Simulation summary

## Ir5Co7 (space group P3m1)
SevenNet-0 (machine-learned potential) results
remark: not the ground state
volume: 12.7 Å³/atom

## C6H4BrNO (space group P2_1), under 1 GPa pressure
r2SCAN+D3(BJ) results
lattice constant b: 3.699 Å
density: 2.174 g/cm³
mean distance to the nearest neighbour: 1.212 Å
shortest distance from Br to its first shell of neighbours: 1.892 Å
longest distance from Br to its first shell of neighbours: 1.892 Å
measured: C6H4BrNO (P21): a = 6.436, b = 3.837, c = 12.878 Å (single crystal, 100 K, single-crystal diffraction, on the paper's own axes)

## MnFe2Pt9 (space group P4/mmm)
DFT (r2SCAN) results
remark: not the ground state
density of states within about 0.4 eV of the Fermi level: 0.675 states/eV per atom
spin polarisation near the Fermi level: -11.02 %
shear modulus (Hill average): 92.57 GPa
Young's modulus (Hill average): 246.1 GPa
elastic constant C11: 325.9 GPa
elastic constant C12: 199.6 GPa

## B1 YN, -0.75% strain applied along the [001] axis
hybrid DFT (HSE06) results
density: 5.901 g/cm³
mean distance to the nearest neighbour: 2.423 Å
shortest distance from N to its first shell of neighbours: 2.423 Å
longest distance from N to its first shell of neighbours: 2.445 Å
mean transverse strain: 0.162 %
measured: unstrained YN (cubic, Fm-3m): density 5.9 g/cm³ (theoretical density)

## Pb2BeSTe2 (space group I4/mmm)
hybrid DFT (HSE06) results
calculated band gap: 1.54 eV

## HfVSn2S8 (space group P3m1)
rev-vdW-DF2 results
lattice constant a: 3.579 Å
lattice constant c: 23.11 Å
density: 4.685 g/cm³
mean distance to the nearest neighbour: 2.525 Å
shortest distance from Hf to its first shell of neighbours: 2.535 Å
longest distance from Hf to its first shell of neighbours: 2.536 Å

## Si3C2Sn (space group P3m1), at 4 GPa
DFT-PBEsol results
density of states within about 0.4 eV of the Fermi level: 0.158 states/eV per atom

## CaMgSn2O6 (space group Pmn2_1)
mBJ results
mean electron effective mass: 0.41 m_e

## Sc3CoPt2 (space group P4/mmm), (001) plane strained biaxially by +1.5%
OFR2 results
density of states within about 0.2 eV of the Fermi level: 0.412 states/eV per atom

## Pb3SnSeTe2S (space group Pmm2), (001) plane strained biaxially by -0.8%
hybrid DFT (HSE06) results
mean in-plane stress, positive in tension: -0.753 GPa

## K2ScH5 (space group P4/mmm), at the lattice parameters of K2AlH5
PET-OMat-S (machine-learned potential) results
shear modulus (Hill average): 11.54 GPa
Young's modulus (Hill average): 30.53 GPa
elastic constant C11: 46.36 GPa
elastic constant C12: 8.30 GPa
elastic constant C13: 17.24 GPa
elastic constant C33: 102.4 GPa

## CsRb3Gd4O8 (space group R-3m)
DFT (r2SCAN) results
remark: without LO-TO splitting
highest zone-center phonon frequency: 496 cm-1